compound; symmetry; case; functional; remark; result; experimental value
PrFe2GaP; I4mm; -; SevenNet-l3i5 (machine-learned potential); -; formation energy -0.60 eV per atom; -
LiPbN; P42/mmc; -; GGA-PBE; -; "density of states within about 0.2 eV of the Fermi level 0.236 states/eV per atom; shear modulus (Hill average) 13.42 GPa; Young's modulus (Hill average) 37.43 GPa; elastic constant C11 97.31 GPa; elastic constant C12 26.57 GPa; elastic constant C13 45.18 GPa"; -
Sc2In3AlN6; Pmm2; P = 8 GPa; GGA-PBEsol; -; hole mass (harmonic mean over directions) 0.476 m_e; -
K4HgP2; R-3m; -; GGA-PBEsol; doubtful; hole mass (harmonic mean over directions) 2.244 m_e; -
BaSrTi2O6; P4/mmm; -; GGA-PBE; -; "lowest optical phonon at the zone centre (negative if imaginary) -184.7 cm⁻¹; mean electronic relative permittivity 6.544; long-wavelength refractive index (mean over directions) 2.558"; Ba0.5Sr0.5TiO3 (alloy, Pm-3m): electronic permittivity 5.48 (298 K, square of refractive index, film deposited at 50% OMR, refractive index squared), refractive index 2.37 (film, at 600 nm, 298 K)
MgCd2ZnTe4; Cm; -; GLLB-SC; -; electron effective mass 0.12 electron masses; -
Cd3SSeTe; P3m1; +3% (0001) biaxial strain, out-of-plane dimension fixed; r²SCAN; -; "mean distance to the nearest neighbour 2.680 Å; shortest distance from Se to its first shell of neighbours 2.691 Å; longest distance from Se to its first shell of neighbours 2.731 Å"; -
CaAu5; F-43m; -2% biaxial strain in the (111) plane; CHGNet 0.3.0 (machine-learned potential); -; volume 20.2 Å³ per atom; -
Cu; Fm-3m; -; GGA-PBEsol; -; "transverse speed of sound in a polycrystal 2.514 km/s; elastic Debye temperature 374.1 K"; transverse speed of sound 2.325 km/s (polycrystal, 295 K), Debye temperature 342 K (from elastic constants)
ZrNb3O8; Pmm2; -; SevenNet-0 (machine-learned potential); without LO-TO splitting; highest zone-center phonon 718 cm⁻¹; -
KBH8O7; P-1; -; MACE-MPA-0+D3(BJ) (machine-learned potential); without LO-TO splitting; highest zone-center phonon 3605 cm⁻¹; -
In2SiGeO7; Cm; [001] axis strained uniaxially by +0.8%; GGA-PBEsol; -; "longest distance from O to its first shell of neighbours 1.762 Å; mean transverse strain -0.278 %"; -